First-principles data

- scandium yttrium aluminum nitride ScYAl2N4 (Pm): MACE-MPA-0 (machine-learned potential) average volume per atom 13.1 Å^3/atom
- AsGaSe2Te (R3m): PBE+D3(BJ) average volume per atom 23.3 Å^3/atom
- InTlS2-III (P63/mmc): PET-OMAD-S (machine-learned potential) average volume per atom 23.3 Å^3/atom [measured: volume 23.63 Å³/atom (diffraction)]
- BaCd2CSe (P3m1), under biaxial strain of -1% in the (0001) plane: PBEsol average volume per atom 22.9 Å^3/atom
- PtPdSe2S2 (P21/c), under biaxial strain of -0.8% in the (001) plane: PBEsol average volume per atom 20.6 Å^3/atom
- HgBa2Ca2Cu3O8 (P4/mmm), +2.4% uniaxial strain along [100]: PBEsol average volume per atom 14.7 Å^3/atom
- Fe4Co5Ni (P4/mmm), -1.5% uniaxial strain along [100]: PET-OMat-S (machine-learned potential) average volume per atom 11.3 Å^3/atom
- ordered ZrS1.5Se0.5 (P3m1): vdW-DF-C09 average volume per atom 22.8 Å^3/atom
- PtTl4 intermetallic (Im-3m), external pressure of 4 GPa: r2SCAN average volume per atom 27.0 Å^3/atom
- PbCdSeTe (R3m): PBEsol average volume per atom 27.6 Å^3/atom
- strontium zirconium titanium oxide Sr2ZrTiO6 (Pmm2): rigid-ion Morse (force field) (remark: doubtful) average volume per atom 13.3 Å^3/atom
- bismuth selenobromide (Pnma): PET-OMAD-S (machine-learned potential) (remark: doubtful: it relaxed to a cell whose proportions differ from the given one's by over 8%) average volume per atom 29.9 Å^3/atom
- A15 Mo3Pt (Pm-3n): PET-MAD-S 1.6 (machine-learned potential) average volume per atom 15.5 Å^3/atom [measured: volume 15.50 Å³/atom (diffraction)]
- lead zirconium tin oxide Pb2ZrSnO6 (P4/mmm): PBEsol average volume per atom 13.9 Å^3/atom
- yttrium nickel boride YNi4B (P6/mmm), +1.5% uniaxial deformation along [11-20]: PET-OMAD-S (machine-learned potential) average volume per atom 12.1 Å^3/atom
- Ga3PSb2 (Imm2): PBE average volume per atom 26.6 Å^3/atom
- Cd4SSe2Te (P3m1), P3m1 configuration, 20% heteroatomic pairs: Stillinger-Weber (force field) average volume per atom 28.4 Å^3/atom
- ordered In0.8Al0.2P (R3m), under biaxial strain of +2.4% in the (10-10) plane: PET-OMat-S (machine-learned potential) average volume per atom 26.1 Å^3/atom
- titanium niobium aluminum carbide TiNbAlC (P-6m2): PET-OMAD-S (machine-learned potential) average volume per atom 13.9 Å^3/atom
- Cd3Se2Te (Cmc21), -2.4% uniaxial deformation along [100]: PET-OMAD-S+D3(BJ) (machine-learned potential) average volume per atom 28.8 Å^3/atom
- BSbO4 (I41/amd): PBEsol average volume per atom 9.1 Å^3/atom
- ordered Mg0.5Hg0.5O (P3m1): PBEsol average volume per atom 14.3 Å^3/atom
- BaSrGd4O8 (Pmc21): PBE+U average volume per atom 16.1 Å^3/atom
- gallium(II) sulfide (R-3m), under biaxial strain of -1.2% in the (0001) plane: SevenNet-0+D3(BJ) (machine-learned potential) average volume per atom 21.2 Å^3/atom [measured: unstrained GaS (P63/mmc): volume 21.57 Å³/atom (diffraction)]
- 2H-Si0.5Ge0.5: r²SCAN+rVV10 average volume per atom 21.3 Å^3/atom
- In2Si2O7 (C2/m), +0.75% biaxial strain in the (100) plane: PET-OMAD-S (machine-learned potential) average volume per atom 12.1 Å^3/atom [measured: unstrained In2Si2O7 (C2/m): volume 11.89 Å³/atom (300 K, diffraction)]
- MoSeTe (R3m): PET-OMat-S+D3(BJ) (machine-learned potential) average volume per atom 21.7 Å^3/atom
- rock-salt CoO (Fm-3m): PBEsol (remark: not the ground state) average volume per atom 9.0 Å^3/atom [measured: volume 9.68 Å³/atom (diffraction)]
- α-gallium arsenate, under biaxial strain of +3% in the (11-20) plane: PBE average volume per atom 15.2 Å^3/atom [measured: unstrained GaAsO4 (P3121): volume 13.63 Å³/atom (293 K, diffraction)]
- WO3 (Pm-3m), +0.8% biaxial strain in the (111) plane: PBE average volume per atom 14.2 Å^3/atom [measured: unstrained WO3 (P21/c): volume 13.22 Å³/atom (diffraction)]
- lutetium yttrium scandium oxide LuYSc2O6 (P4/mmm): MACE-MPA-0 (machine-learned potential) average volume per atom 12.8 Å^3/atom
- PdNiAuZn (P4/nmm): PBEsol average volume per atom 13.7 Å^3/atom